wurtzite GaBi (P6₃mc, hexagonal) (under 2 GPa pressure) was studied in vdW-DF-cx, where its atomic volume equals 31.3 Å³ per atom. Within DFT-LDA, Ge₂SiC (P3m1, trigonal) (under 8 GPa pressure) (remark: doubtful) is found to have a D(E) averaged from about 0.2 eV below to about 0.2 eV above EF of 0.267 states/eV per atom. ZrWHf₂N₄ (zirconium tungsten hafnium nitride) (P-3m1, trigonal) was studied in DFT (PBE), where its enthalpy of formation equals -1.11 eV atom⁻¹. Be₃CuO₄ (beryllium copper oxide) (Amm2, orthorhombic) was studied in r2SCAN meta-GGA, where its D(E) averaged from about 0.2 eV below to about 0.2 eV above EF equals 0.268 states/eV per atom, its spin polarization P close to the Fermi level equals -99.91 % and its largest local spin magnetic moment μ_spin equals 0.604 Bohr magnetons. Ti₆CN₅ (C2/m, monoclinic) (+2% equibiaxial strain in (100)) was studied in GFN1-xTB (tight binding), where its strain energy per atom equals 10.24 meV/atom and its direction-averaged in-plane stress σip (positive for tension) equals 7.673 GPa. Zr₃N (zirconium nitride) (R-3c, rhombohedral) (-2.25% (0001) biaxial strain, out-of-plane dimension fixed) was studied in DFT (PBEsol), where its wavenumber of the lowest-lying optical phonon at the Brillouin zone centre (negative if imaginary) equals 109.3 cm-1. InAlPAs (R3m, rhombohedral) ([1-100]–[0001] shear strain: +2.25%) was studied in MACE-MPA-0 (machine-learned potential) (remark: without LO-TO splitting), where its highest-frequency Γ mode without LO–TO splitting equals 364 cm-1. Cu₃HgC (copper mercury carbide) (Pm-3m, cubic) (+1.2% equibiaxial strain in (001)) was studied in r2SCAN meta-GGA (remark: doubtful), where its D(E) averaged from about 0.2 eV below to about 0.2 eV above EF equals 0.292 states/eV per atom. LiO (lithium oxide) (P4₂/mmc, tetragonal) was studied in PET-OMAD-S (machine-learned potential), where its atomic volume equals 10.6 Å³ per atom. As measured, LiO (P63/mmc) has a volume of 8.37 Å³/atom (diffraction). orthorhombic Ba₂LaCu₃O₇ (+2% (001) biaxial strain, out-of-plane dimension fixed) was studied in r2SCAN meta-GGA, where its D(E) averaged from about 0.4 eV below to about 0.4 eV above EF equals 0.400 states/eV per atom and its direction-averaged in-plane stress σip (positive for tension) equals 5.999 GPa. Within MACE-MPA-0 (machine-learned potential), intermetallic Co₃Ag₃Al₂ (Fmmm, orthorhombic) is found to have an enthalpy of formation of 0.10 eV atom⁻¹. Within LAK, MgAg2 (C2/m) is found to have a D(E) averaged from about 0.2 eV below to about 0.2 eV above EF of 0.249 states/eV per atom. Within r2SCAN meta-GGA, Hf₃Nb₄C₃N₄ (Cm, monoclinic) (uniaxial [010] strain of +0.5%) is found to have a unit cell dimension a of 10.55 Å, a b lattice parameter of 3.208 Å, a c of 9.491 Å, a crystallographic density Dx of 10.38 g cm⁻³, an average nearest-neighbor distance ⟨dNN⟩ of 2.210 Å and a minimum first-shell distance around N of 2.172 Å. Within r2SCAN meta-GGA, Sr₅Ge₃H (I4/mcm, tetragonal) (lattice fixed to that of Ca₅Ge₃H) (remark: doubtful) is found to have a D(E) averaged from about 0.4 eV below to about 0.4 eV above EF of 0.447 states/eV per atom. Ni2GeSi (Pmc21) (+2.25% shear strain between [001] and [010]) was studied in DFT-LDA, where its average nearest-neighbor distance ⟨dNN⟩ equals 2.272 Å, its minimum first-shell distance around Si equals 2.235 Å and its maximum distance from Si to its first-shell neighbors equals 2.746 Å. TaMo₃S₈ (tantalum molybdenum sulfide) (P-6m2, hexagonal) (-0.5% equibiaxial strain in (0001)) was studied in r²SCAN+D3(BJ), where its strain component in the direction normal to (0001) equals 0.162 %. Within CHGNet 0.3.0 (machine-learned potential), CaGa₂P₂ (calcium gallium phosphide) (P6₃/mmc, hexagonal) (+0.8% equibiaxial strain in (0001)) is found to have a wavenumber of the lowest-lying optical phonon at the Brillouin zone centre (negative if imaginary) of 35.56 cm-1. ordered GeS₀.₂₅Se₀.₇₅ (P2₁, monoclinic) (uniaxial [010] strain of +1.2%) was studied in rev-vdW-DF2, where its strain energy per atom equals 0.162 meV/atom and its uniaxial stress σ (positive in tension) equals 0.274 GPa. Ca2AgSn (Amm2) (-2.4% uniaxial strain along [001]) was studied in DFT (PBEsol), where its D(E) averaged from about 0.2 eV below to about 0.2 eV above EF equals 0.572 states/eV per atom and its uniaxial stress σ (positive in tension) equals -0.909 GPa. Cd2Zn6S5Se3 (P3m1) (+1% biaxial strain in the (11-20) plane) was studied in DFT (PBE), where its direction-averaged hole mass mh (harmonic mean) equals 0.382 m_0. AlBN2 (P3m1) (at 8 GPa) was studied in DFT (PBEsol), where its unit cell dimension a equals 2.819 Å, its c equals 4.633 Å, its crystallographic density Dx equals 3.426 g cm⁻³, its average nearest-neighbor distance ⟨dNN⟩ equals 1.628 Å, its minimum first-shell distance around N equals 1.508 Å and its maximum distance from N to its first-shell neighbors equals 1.872 Å. NiAs-type MnSe (P6₃/mmc, hexagonal) (+3% (0001) biaxial strain, out-of-plane dimension fixed) was studied in DFT (PBE) (remark: without LO-TO splitting), where its highest-frequency Γ mode without LO–TO splitting equals 183 cm-1. V2CGe (P63/mmc) was studied in DFT (PBEsol), where its atomic volume equals 11.6 Å³ per atom. ordered Sc₀.₇₅In₀.₂₅N (Pm-3m, cubic) was studied in DFT (PBEsol), where its atomic volume equals 11.5 Å³ per atom.